## CdZnSe2 (Pmn21)
DFT-r2SCAN results
theoretical width of the largest electronic gap close to E_F: 1.317 eV
theoretical ε(lowest unoccupied) − ε(highest occupied): 1.317 eV
observed: CdZnSe2 (alloy, F-43m): band gap = 2.1 eV (experimental value quoted from Adachi's 2009 compilation)

## La3RhSe2 (I4/mmm), (001) surface, 8.9 Å film
DFT-r2SCAN results
density of states within about 0.2 eV of the Fermi energy: 0.651 states/eV per atom

## LaInZnTe2Se (Pm)
AM05 results
direction-averaged hole mass m_h (harmonic mean): 0.615 mₑ

## tetragonal SrTiO3 (I4/mcm), Bi substituting for Ti, 1 in 8
DFT-HSE06 results
remark: doubtful
total magnetization of the cell: 0.500 Bohr magnetons
maximum site-projected spin moment: 0.095 Bohr magnetons

## Sc6Rh5Ge (Immm), (001) surface, 13.7 Å film
DFT-r2SCAN results
mean distance to the closest neighbouring atom: 2.724 Å
vertical distance between the film's topmost and bottommost nuclei: 11.71 Å
min. internuclear distance: 2.614 Å

## AlB2-type ZrB2 (10-11), 12.9 Å slab
DFT-r2SCAN results
mean distance to the closest neighbouring atom: 2.032 Å
vertical distance between the film's topmost and bottommost nuclei: 11.29 Å
min. internuclear distance: 1.775 Å

## monoclinic Au5Cu (P2/m, monoclinic)
DFT-r2SCAN results
density of states within about 0.4 eV of the Fermi energy: 0.281 states/eV per atom

## tetragonal CuNi2Zr (I4/mmm, tetragonal)
MACE-MPA-0 (machine-learned potential) results
ΔE_f: -0.32 eV atom⁻¹

## baddeleyite TiO2, Rh_{Ti}, 1 out of 8
DFT-HSE06 results
remark: doubtful: it includes the strain energy of another functional's geometry
substitutional energy: 8.26 eV

## trigonal Hg3S2Se (P3m1, trigonal)
Stillinger-Weber (force field) results
volume: 26.1 Å³ per atom

## cubic SnNiMn (110) (F-43m, cubic), 6.1 Å slab
DFT-PBEsol results
net magnetic moment μ: 1.38 μB/atom

## Sc6Se5S (C2/m), (010) surface, 11.4 Å film
DFT-HSE06 results
remark: doubtful: it includes the strain energy of another functional's geometry
surface energy per unit area: 0.78 J m-2

## tetragonal PdPt6Mo (P4/mmm, tetragonal), neutral Pd_{Mo}, calculated in a cell of 32 atoms
WC results
density of states within about 0.4 eV of the Fermi energy: 1.087 states/eV per atom

## rhombohedral Co2Sb3 (10-11) (R-3c, rhombohedral), 5.2 Å slab
DFT-PBEsol results
density of states within about 0.2 eV of the Fermi energy: 1.149 states/eV per atom

## tetragonal Sn4AgIr3Ba2 (P-4m2, tetragonal), neutral V_{Sn} (site 3 of 3), 30 atoms per supercell, pure elements as reference
PET-MAD-S 1.6 (machine-learned potential) results
formation energy: 1.64 eV

## tetragonal AgAuPdY (100) (I-4m2, tetragonal), 8.3 Å slab
DFT-HSE06 results
WF: 3.71 eV

## hexagonal CuCo3 (P-6m2, hexagonal)
HLE17 results
theoretical band gap E_g: 0.00 eV

## orthorhombic TeO2 (Pmc21, orthorhombic)
r²SCAN+D3(BJ) results
volume: 15.1 Å³ per atom
observed: TeO2 (P41212): volume = 14.70 Å³/atom (diffraction)

## hexagonal NbS2 (P-6m2, hexagonal), two-dimensional crystal, number of layers: 2
r²SCAN+rVV10 results
WF: 6.28 eV

## tetragonal ordered PbSe0.5Te0.5 (101) (P4/nmm, tetragonal), 8.4 Å slab
DFT (LDA) results
ionization energy: 4.46 eV

## rhombohedral Al2Ga2Rh3 (0001) (R-3m, rhombohedral), 6.7 Å slab
DFT-PBEsol results
surface energy per unit area: 1.34 J m-2

## tetragonal Co3FeSc4 (I4/mmm, tetragonal), Ga_{Co} (site 1 of 2), 1 out of 12
DFT-r2SCAN results
density of states within about 0.4 eV of the Fermi energy: 0.494 states/eV per atom

## A15 PtTi3, Ga_{Ti}, 1 out of 24
DFT-r2SCAN results
substitutional energy: -0.12 eV

## trigonal Hf2CN4 (11-20) (P-3m1, trigonal), 8.8 Å slab
DFT-HSE06 results
surface energy per unit area: 1.41 J m-2

## orthorhombic Cu3Hg2Ag2Pt (Pmmm, orthorhombic)
DFT-HSE06 results
theoretical band gap E_g: 0.00 eV

## tetragonal WVSi4 (101) (P4/mmm, tetragonal), 8.8 Å slab
vdW-DF3-opt1 results
remark: doubtful: it includes the strain energy of another functional's geometry
surface energy per unit area: 2.49 J m-2

## tetragonal In3Sr2Ba (P4/mmm, tetragonal)
PET-OMat-S (machine-learned potential) results
remark: doubtful: it relaxed to a cell whose proportions differ from the given one's by over 8%
incompressibility: 30 GPa

## tetragonal Al4PdY5 (P4/mmm, tetragonal), neutral V_{Y} (site 1 of 3), 40 atoms per supercell, pure elements as reference
DFT-HSE06 results
remark: doubtful: it includes the strain energy of another functional's geometry
formation energy: 1.61 eV

## tetragonal ordered Ta0.1Nb0.9 (P4/mmm, tetragonal)
DFT-HSE06 results
remark: doubtful: it includes the strain energy of another functional's geometry
ΔE_f: 0.01 eV atom⁻¹

## rhombohedral ordered Cd0.25Hg0.75Te (11-20) (R3m, rhombohedral), 4.6 Å slab
HISS results
theoretical lowest direct bandgap: 2.340 eV

## tetragonal Zn2PdZr3 (P4/mmm, tetragonal)
DFT-PBEsol results
remark: without LO-TO splitting
highest-frequency Γ mode without LO–TO splitting: 194 1/cm

## tetragonal Hg2CdS3 (100) (I-4m2, tetragonal), 4.1 Å slab
DFT-PBEsol results
electron affinity: 4.23 eV